Calculated properties

Calculations on Hf5VPd4 [Cmmm] with PBEsol yield a mean atomic volume of 17.8 Å³ per atom.
With PBEsol, we obtain for HgIn₄SeTe₂ [P2/m] (external pressure of 1 GPa) a mean atomic volume of 26.7 Å³ per atom.
With r²SCAN, we obtain for the scandium indium gallium nitride Sc₂InGaN₄ [P3m1] (ε_[0001] = -0.8%, uniaxial) a mean lateral strain ε_lat of 0.266 %.
Calculations on the mercury hafnium titanium nitride Hg₃HfTi₂N₆ [C2/m] with HSE06 yield a mean atomic volume of 13.6 Å³ per atom.
Calculations on Zr2NiPb [P21/m] with PBEsol yield a lowest q = 0 optical phonon frequency ν_opt (minus sign if imaginary) of 48.54 cm^-1.
Experimentally, unstrained MgGeO3 (Pbca) has a static permittivity of 6.8 (polycrystal, microwave dielectric measurement). Calculations on post-perovskite magnesium metagermanate (ε_[010] = +0.75%, uniaxial) with r²SCAN yield an ε(0) of 21.3.
Calculations on Ti3Pt [Pm-3n] (+2% biaxial strain in the (111) plane) with r²SCAN yield a lowest q = 0 optical phonon frequency ν_opt (minus sign if imaginary) of 110.7 cm^-1.
With HSE06, we obtain for ZnPbBiSb [Cc] a computed energy band gap of 0.00 eV.
Calculations on the gallium aluminum arsenide GaAl₂As₃ [Imm2] (external pressure of 3 GPa) with r²SCAN (remark: without LO-TO splitting) yield a highest optical phonon frequency at Γ of 380 cm^-1.
With BEEF-vdW, we obtain for the titanium vanadium boride Ti₂VB₂ [P4/mbm] a heat of formation of -0.63 eV per atom.
Calculations on Hg₄S₂SeTe [I4̄2m] with vdW-DF-C09 yield a heat of formation of -0.25 eV per atom.
With SCAN, we obtain for the magnesium yttrium copper silicide MgYCu₂Si₂ [P3̄m1] an electronic density of states near the Fermi level (within about 0.2 eV) of 0.336 states/eV per atom.
With TASK, we obtain for ZnHgSeS [Cc] (ε_[010] = -2.4%, uniaxial) a computed energy band gap of 1.43 eV.
Calculations on HfZr₂ intermetallic [P6/mmm] with r2SCAN+SOC yield an electronic density of states near the Fermi level (within about 0.2 eV) of 0.715 states/eV per atom.
With r²SCAN, we obtain for TaNbRu3 [Cmcm] a heat of formation of -0.24 eV per atom.
With BEEF-vdW, we obtain for Pt₃TeS₅ [Cm] (ε_[010] = +1.5%, uniaxial) (remark: doubtful: it relaxed to a cell whose proportions differ from the given one's by over 8%) a mean atomic volume of 22.5 Å³ per atom.
When Hg3Se2Cl2 (I213) is measured, the volume is 26.56 Å³/atom (diffraction). With MACE-MPA-0 (machine-learned potential), we obtain for Hg₃Se₂Cl₂ [I2₁3] a mean atomic volume of 29.5 Å³ per atom.
With PBEsol, we obtain for ZrHfZn intermetallic [I4mm] a bulk modulus K of 112 GPa.
With r²SCAN, we obtain for Cs₂GeCl₂Br₂ [I4/mmm] a heat of formation of -1.65 eV per atom.
Calculations on ScZrRhCu intermetallic [F4̄3m] (biaxially strained by +2.25% in the (001) plane, cell otherwise fixed) with PET-OMAD-S (machine-learned potential) yield a ΔE vs. the undeformed cell of 14.11 meV per atom and a direction-averaged in-plane stress σip (positive for tension) of 5.762 GPa.
Calculations on the barium gold silicide BaAuSi [Pmma] (lattice fixed to that of SrAuSi) with LDA (remark: doubtful) yield an electronic density of states near the Fermi level (within about 0.2 eV) of 0.380 states/eV per atom.
Calculations on CaZr₂Co₂ intermetallic [I4/mmm] with HSE06 yield a lowest q = 0 optical phonon frequency ν_opt (minus sign if imaginary) of 120.8 cm^-1.
With PBEsol, we obtain for the calcium silver copper silicide CaAgCuSi₂ [I4̄m2] (external pressure of 1.5 GPa) a lowest q = 0 optical phonon frequency ν_opt (minus sign if imaginary) of 109.6 cm^-1.
Calculations on PdNiSn₄ intermetallic [P4/mmm] with HSEsol yield a bulk modulus K of 98 GPa.
Calculations on CaLaZn intermetallic [Cm] with PBEsol (remark: doubtful: it relaxed to a cell whose proportions differ from the given one's by over 8%) yield an electronic density of states near the Fermi level (within about 0.4 eV) of 0.971 states/eV per atom.
As measured, unstrained CdSe (P63mc) has a volume of 28.05 Å³/atom (diffraction). Calculations on zinc-blende CdSe [F-43m] (+2.4% biaxial strain in the (110) plane) with PBEsol yield a mean atomic volume of 28.9 Å³ per atom.
With r²SCAN, we obtain for TaRu5 [P-62m] (remark: without LO-TO splitting) a highest optical phonon frequency at Γ of 223 cm^-1.
With SCAN, we obtain for Al₅AsSb₄ [R3m] (biaxially strained by -2.4% in the (0001) plane, cell otherwise fixed) a computed energy band gap of 0.85 eV.
Calculations on P₄Se₄Br₃Cl [Cm] with rVV10 yield a bulk modulus K of 22 GPa.
With PBEsol, we obtain for germanium disulfide [I4̄2d] a computed Eg (direct) of 2.620 eV.
With SevenNet-0 (machine-learned potential), we obtain for Pt₂Pd₃Cu intermetallic [P4/mmm] a mean atomic volume of 14.9 Å³ per atom.
Experimentally, unstrained AgAlS2 (P3m1) has a volume of 18.14 Å³/atom (diffraction). With r²SCAN, we obtain for silver aluminium sulfide [P3m1] (-1% isotropic strain within the (101̄0) plane) a mean atomic volume of 18.1 Å³ per atom.